DFT results

rubidium zirconium iron arsenide (RbZrFeAs$_{2}$) [I-4m2, #119]; DFT (PBEsol); density of states within about 0.2 eV of the Fermi level: 0.524 states/eV per atom; spin polarisation near the Fermi level: -94.27 %; shear modulus (Hill average): 19.31 GPa; Young's modulus (Hill average): 48.53 GPa; elastic constant C11: 72.20 GPa; elastic constant C12: 37.32 GPa
Al3GaO6 [R3]; WC; calculated band gap: 4.82 eV; vs observed: Al3GaO6 (alloy, R-3c): band gap = 7.88 eV (film, XPS energy-loss onset)